According to optPBE-vdW, CrAlS3 (Cmc21) has a ΔH_f of -1.06 eV per atom.
At the DFT (PBEsol) level, Ge₂N₂O (Cmc2₁, #36) (-2% uniaxial strain parallel to [010]) shows a volume per atom of 13.6 Å³/atom. Experimentally, unstrained Ge2N2O (Cmc21) has a volume of 13.68 Å³/atom (diffraction).
At the DFT-LDA level, Ca₂ThS₄ (Cmmm, #65) shows a calculated direct band gap of 2.422 eV.
At the MACE-MPA-0 (machine-learned potential) level, ZrNb2Al2 (P4/mbm) shows a C44 of 97.48 GPa, a ν (Hill average) of 0.304, a polycrystalline longitudinal sound velocity of 6.568 km/s, a transverse sound velocity v_t of the polycrystalline aggregate of 3.484 km/s and a Debye characteristic temperature from elastic data of 442.8 K.
At the r2SCAN meta-GGA level, HfTaNbCu (F-43m) shows a ΔH_f of 0.11 eV per atom.
According to DFT (PBEsol), Hf₂Ge (I4/mcm, #140) (-1% biaxial strain parallel to (001)) has a volume per atom of 18.5 Å³/atom.
At the r2SCAN meta-GGA level, Ag2PtF6 (R-3) (+0.75% shear strain between [1-100] and [0001]) shows a static k value of 6.4.
According to DFT (PBEsol), B₂PN (I-42d, #122) has a C13 of 126.2 GPa, a C33 of 462.4 GPa, a C44 of 258.8 GPa, a ν (Hill average) of 0.146, a hardness (Vickers, empirical estimate) of 34.01 GPa and a polycrystalline longitudinal sound velocity of 12.93 km/s.
According to PBEsol+D3(BJ), Li₃BrCl₂ (Imm2, #44) has a direction-averaged optical dielectric constant of 2.620 and a n_avg (long-wavelength limit, mean over directions) of 1.619.
At the PBEsol+D3(BJ) level, Ba2MgInZn2Ga4 (C222) shows a DOS within ~0.4 eV of E_F of 0.384 states/eV per atom.
According to PBEsol+DMFT, CaRuO₃ (Cmcm, #63) has a calculated electronic band gap of 0.00 eV. In the lab, CaRuO3 (Pnma) shows a band gap of 0 eV (a metal, no gap).
At the r²SCAN+SOC level, HfZr₃Nb₂N₆ (P-6m2, #187) shows a ΔH_f of -1.67 eV per atom.
According to r2SCAN meta-GGA, Cd₆Zn₂Se₅Te₃ (P3m1, #156) has a cell parameter a of 4.362 Å, a c lattice constant of 28.70 Å, a density of 5.556 g/cm3 and an average nearest-neighbor distance of 2.626 Å.
At the SG4 level, WMoAl₁₀ (P312, #149) shows a DOS within ~0.4 eV of E_F of 0.183 states/eV per atom.
According to DFT-LDA, CsK₂TlCl₄ (P2/m, #10) (+0.8% biaxial strain parallel to (001)) has a volume per atom of 31.1 Å³/atom.
According to DFT (PBEsol), CaLa₂Ni₂ (P2/m, #10) has a DOS within ~0.4 eV of E_F of 0.887 states/eV per atom.
At the DFT-LDA level, NbVAu₈ (Cmmm, #65) shows a net magnetic moment μ of 0.00 Bohr magnetons per atom.
At the AM05 level, AlLaSn (I4/mmm) shows a calculated electronic band gap of 0.00 eV.
At the r2SCAN meta-GGA level, AgZn₂GaSe₄ (I-42m, #121) (+1.2% uniaxial strain parallel to [110]) shows an E_strain of 0.708 meV atom⁻¹ and a tension-positive uniaxial stress of 0.792 GPa.
At the DFT (PBEsol) level, BeZn₃SSe₃ (P3m1, #156) shows a volume per atom of 20.2 Å³/atom.
At the AM05 level, MgHfCuIn (Imm2, #44) shows a DOS within ~0.4 eV of E_F of 0.384 states/eV per atom.
According to HSE06 hybrid DFT, In₃Ga₂AsSb₄ (Imm2, #44) (remark: doubtful: it includes the strain energy of another functional's geometry) has a ΔH_f of -0.24 eV per atom.
At the rVV10 level, CdNS3 (R-3) shows a ΔH_f of 0.07 eV per atom.
At the HSE06 hybrid DFT level, Tl₃SeCl (C2/m, #12) shows a calculated direct band gap of 1.525 eV.